Within r²SCAN+U, Mn2FeO5 (Cmcm, no. 63) is found to have a bulk modulus B0 of 167 GPa. N2O (100) (Pnma, no. 62) was studied in r²SCAN+rVV10, where its γ_surf equals 0.10 J/m2. V3Re (Fm-3m, no. 225) was studied in r2SCAN meta-GGA, where its root mean square Fermi velocity equals 5.14 10⁵ m/s, its plasma energy along the a direction equals 7.11 eV, its plasma energy along the b direction equals 7.11 eV and its c-axis plasma energy ħω_p equals 7.11 eV. In experiments on the (101) surface of TiO2 (I41/amd), the ionisation energy is 8.07 eV ((101) face, photoelectron spectroscopy). The (101) surface of anatase TiO2 (I41/amd) was studied in r2SCAN meta-GGA, where its valence band maximum below the vacuum level equals 7.74 eV. Within r2SCAN meta-GGA, Cs2IrOCl5 (Cmcm, no. 63) is found to have an absorption length at 30.4 nm (TDDFT) of 66.7 nm, an absorption length at 58.4 nm (TDDFT) of 9.1 nm, a reflectivity at 30.4 nm (TDDFT) of 0.43 % and a reflectivity at 58.4 nm (TDDFT) of 12.2 %. The (201) surface of Rb5CuO2S (P4/mmm) was studied in r²SCAN+rVV10 (remark: may be polar), where its γ_surf equals 0.36 J/m2. Mg2SeS (P-4m2) was studied in HSE06 hybrid DFT, where its calculated direct band gap equals 3.86 eV. La2SiP (Cmcm, no. 63) was studied in DFT-LDA, where its pressure coefficient of the highest zone-center phonon frequency equals 6.66 cm⁻¹ per GPa, its −∂ln ω/∂ln V of the highest-frequency phonon at Γ equals 1.60, its dω/dP of the highest Raman-active mode equals 6.66 cm⁻¹ per GPa, its lowest mode Grüneisen parameter among Γ-point phonons above 50 cm⁻¹ equals -0.53, its B (hydrostatic compression) equals 76 GPa and its ω_max(Γ) without LO-TO splitting equals 315 1/cm. Within HSE06 with spin-orbit coupling where it matters, at 300 K, MgSn2O5 (Cmcm, no. 63) is found to have a HSE06 hole DOS mass of 4.44 m₀. Within r2SCAN meta-GGA, the (001) facet of roterbärite (BiCuPdSe3) is found to have a γ_surf of 0.25 J/m2. ZnSnSbAs (Cc, no. 9) was studied in r2SCAN meta-GGA, where its shear modulus G equals 31 GPa and its Young's modulus equals 78 GPa. Within HSE06 hybrid DFT, MgZnSe2 (Pmn21, no. 31) is found to have a calculated bandgap energy of 2.98 eV. Sc5Pt3 (P63/mcm) was studied in Meep, on r²SCAN+rVV10, where its wire-grid extinction ratio (ER) at λ = 365 nm equals 26.3 dB and its optical transmission through the wire-grid polarizer (WGP) at 365 nm equals 66 %. Within HSE06 hybrid DFT, LaMoO4 (P21/c, no. 14) (temperature: 300, grain: 20) is found to have a κL,c (300 K, BTE, HSE06) of 2.27 W/m-K. Within r²SCAN+rVV10, Mg3ZnO4 (Pm-3m, no. 221) is found to have a crystallographic density Dx of 4.51 g/cm³, an energy relative to competing phases of 17 meV per atom and an atomization energy per atom of 4.99 eV/atom. BaSi2-type SrGe2 (010) was studied in r2SCAN meta-GGA, where its γ_surf equals 0.55 J/m2.